Computed values

## NaAlO2 in P4/nmm
DFT (r2SCAN) results
net magnetic moment: 0.0 μB/atom

## Mg2PdIn2 in I4/mmm
r2SCAN+rVV10 results
density: 6.29 g/cm³
energy above competing phases: 61 meV/atom
cohesive energy: 3.00 eV/atom
states at Fermi level: 0.41 per eV per atom

## Mg2Ir5ZnB2 in P4/mbm
a learned potential, Reuss's bound at 300 K, on a structure that the potential relaxed and DFT didn't results
Reuss bulk modulus at 300 K by a learned potential: 215.4 GPa

## Ta3Ru4Rh2B6 in P1
DFT (r2SCAN) results
density: 11.99 g/cm³
energy above competing phases: 13 meV/atom
cohesive energy: 7.04 eV/atom
states at Fermi level: 0.44 per eV per atom

## Sc2TaMoC4 in Imma
DFT (r2SCAN) results
density: 7.56 g/cm³
energy above competing phases: 19 meV/atom
cohesive energy: 7.14 eV/atom
states at Fermi level: 0.33 per eV per atom

## NaCu3Se2 in C2/m
r2SCAN+rVV10 results
net magnetic moment: 0.0 μB/atom

## Hg2TaS2 in R-3m
vdW-DF-cx results
volume: 21 Å³/atom

## ScAl2O3N in R3m
DFT (r2SCAN) results
volume: 10 Å³/atom

## CaTc2Si2 in I4/mmm
phonons alone in PBEsol, at 300 K results
mean free path of electrons at 300 K: 2.2 nm

## CsLi2Cl3 in I4/mmm
r2SCAN+rVV10 results
formation energy: -2.2 eV/atom

## Pr2Os3B5 in C2
DFT (r2SCAN) results
remark: 4f moments left out
net magnetic moment: 0.0 μB/atom

## PdTl in P6/mmm
DFT (PBEsol) results
phonon-limited resistivity at 300 K along the best direction, with spin-orbit coupling: 7.36 μΩ cm
ratio of the highest to the lowest resistivity by direction, with spin-orbit coupling: 6.58
phonon-limited resistivity at 77 K by Ziman's formula, with spin-orbit coupling: 3.62 μΩ cm
rise of the phonon-limited resistivity with temperature at 300 K, with spin-orbit coupling: 0.343 % per K
Drude lifetime of the electrons at 300 K, with spin-orbit coupling: 12.0 fs
plasma energy in PBEsol, with spin-orbit coupling: 4.91 eV

## Na5(HPO4)(PO4) in Pmn21
DFT (r2SCAN) results
formation energy: -2.2 eV/atom

## Ba4Pd3Si2P3 in R3
DFT (r2SCAN) results
net magnetic moment: 0.0 μB/atom

## CuCl in P3121
hybrid DFT (HSE06) results
theoretical least direct gap: 3.96 eV
observed: CuCl (F-43m): band gap 3.4 eV

## Th2Pb in I4/mcm
PBEsol with the coupling to phonons results
Sommerfeld coefficient γ: 7.85 mJ/(mol K²)

## Hf2MoGe2 in P4/mbm, no spin
DFT (r2SCAN) results
formation energy: -0.7 eV/atom

## Y2SbS in R-3m
DFT (r2SCAN) results
mean ε2 of the transitions between bands from 800 to 2500 nm: 9.7
mean absorption of a small sphere in water from 700 to 1350 nm: 14.1 μm² per μm³
mean absorption of a small sphere in water from 400 to 700 nm: 14.5 μm² per μm³

## Na7Co3Al4O14 in C2/m
r2SCAN+rVV10 results
volume: 9 Å³/atom

## Ca3Ni2 in I4/mmm, wavelength: 633, thickness: 10
DFT (r2SCAN) results
yellowness b*: 8
chroma C*: 10
share of sunlight that a flat surface absorbs: 44 %
transmittance of daylight through a film 10 nm thick: 48 %
width of the hyperbolic range of photon energy: 0.00 eV
contrast of the reflectance between polarisations at 633 nm: 3 points

## Th2COCl2 in P-4m2
hybrid DFT (HSE06) results
theoretical band gap: 1.8 eV

## CaPaP2 in R-3m
DFT (r2SCAN) results
density: 5.82 g/cm³
energy above competing phases: 32 meV/atom
cohesive energy: 5.25 eV/atom
states at Fermi level: 0.62 per eV per atom

## Cd(IO3)2 in P21
a learned potential, harmonic, on a structure that the potential relaxed and DFT didn't results
lowest optical phonon at Γ (negative if imaginary) by a learned potential: 57 cm⁻¹
highest phonon at Γ without the LO shift by a learned potential: 855 cm⁻¹
lowest phonon among the waves that double the cell (negative if imaginary) by a learned potential: 34 cm⁻¹
most imaginary phonon (negative, or 0 if there is none) by a learned potential: 0 cm⁻¹
top of the phonon spectrum by a learned potential: 872 cm⁻¹
mean phonon frequency by a learned potential: 338 cm⁻¹
observed: Cd(IO3)2 (P212121): highest zone-centre phonon 813 cm⁻¹ (powder, 35 K, infrared absorbance)

## Ti2NbSn in Fm-3m
DFT (r2SCAN) results
remark: the magnetic order is undecided
largest atomic moment: 0.43 μB
magnetisation: 0.00 T
size of the spin polarisation at Fermi level: 0.0 %
lead of parallel spins over the best other order: -1 meV per magnetic atom